Calculated properties

[r2SCAN+rVV10] NiHfY (space group P4/nmm, #129): atomic volume = 21.2 Å³ per atom
[DFT-PBEsol] RhIrMg4Ge2 (space group P-6m2, #187): atomic volume = 17.1 Å³ per atom
[DFT-PBEsol] Nb2Zr2CN3 (space group Cmmm, #65): atomic volume = 11.4 Å³ per atom
[DFT (r2SCAN)] ordered In0.8Ga0.2As0.6Sb0.4 (space group Cm, #8): atomic volume = 29.8 Å³ per atom
[DFT-PBEsol] Au8FeMnSc2 (space group I4/mmm, #139): atomic volume = 16.8 Å³ per atom
[AM05] Ti2Au (space group I4/mmm): atomic volume = 16.5 Å³ per atom
[OFR2] AlInZnS4 (space group I-4, #82), (100) in-plane biaxial strain of +3%: atomic volume = 22.7 Å³ per atom
[DFT (LDA)] AlB2N3 (space group Cm, #8), under 4 GPa pressure: atomic volume = 8.2 Å³ per atom
[PET-OMAD-S (machine-learned potential)] rock-salt SnAs (space group Fm-3m), at 4 GPa: atomic volume = 22.1 Å³ per atom
[DFT (r2SCAN)] RhTeS2 (space group C2/m, #12), (001) in-plane biaxial strain of +2.4%: atomic volume = 21.9 Å³ per atom
[DFT (r2SCAN)] KTlPdClBr3 (space group Pm): atomic volume = 33.3 Å³ per atom
[DFT (LDA)] CdZnGe2Sb4 (space group I-4): atomic volume = 28.7 Å³ per atom
[DFT-PBEsol] GaCu2Sr (space group C2/m, #12): atomic volume = 20.2 Å³ per atom [observed: GaCu2Sr (R-3m): volume 20.96 Å³/atom (diffraction)]
[PET-OMAD-S (machine-learned potential)] SrAsH (space group P2_1/m, #11), (010) in-plane biaxial strain of -1.6%: atomic volume = 20.9 Å³ per atom
[DFT (r2SCAN)] NbSrNO2 (space group P4mm, #99): atomic volume = 14.0 Å³ per atom
[r2SCAN-L] TiNbCAs (space group P-6m2): atomic volume = 13.8 Å³ per atom
[DFT (r2SCAN)] PdMoV2 (space group P4/mmm, #123): atomic volume = 14.3 Å³ per atom
[DFT (r2SCAN)] Pd2Fe2Cr (space group I4/mmm, #139), under 4.5 GPa pressure (remark: doubtful): atomic volume = 13.3 Å³ per atom
[MACE-MPA-0 (machine-learned potential)] CoNi3Al2 (space group P2/m): atomic volume = 11.6 Å³ per atom
[DFT (r2SCAN)] GaMnF6 (space group R-3, #148): atomic volume = 12.1 Å³ per atom
[DFT (LDA)] Cs2Na2SeTe (space group P4mm): atomic volume = 33.9 Å³ per atom
[MACE-MPA-0 (machine-learned potential)] ZnSn2PbSe4 (space group Cm, #8): atomic volume = 28.9 Å³ per atom
[DFT (r2SCAN)] Ba4BiTaO8 (space group Cmmm): atomic volume = 17.8 Å³ per atom
[DFT-PBEsol] ZrTiMoN3 (space group P312): atomic volume = 10.4 Å³ per atom
[r2SCAN+rVV10] Mo3PtS7Te (space group P3m1): atomic volume = 19.3 Å³ per atom
[DFT (r2SCAN)] AuLa2LiO2Te2 (space group P-4m2, #115): atomic volume = 21.8 Å³ per atom
[WC] Si3C (space group P3m1, #156), under 20 GPa pressure: atomic volume = 11.9 Å³ per atom
[DFT (r2SCAN)] GaB3N4 (space group P-43m, #215): atomic volume = 7.2 Å³ per atom
[DFT (r2SCAN)] ordered Cd0.2Mg0.8Se0.8Te0.2 (space group Imm2, #44): atomic volume = 28.1 Å³ per atom
[WC] Au2Ta3 (space group I4/mmm, #139): atomic volume = 17.3 Å³ per atom
[DFT-PBEsol] rock-salt barium telluride: atomic volume = 41.9 Å³ per atom [observed: volume 42.62 Å³/atom (diffraction)]
[hybrid DFT (HSE06)] Al2La6O (space group Fm-3m, #225): atomic volume = 29.2 Å³ per atom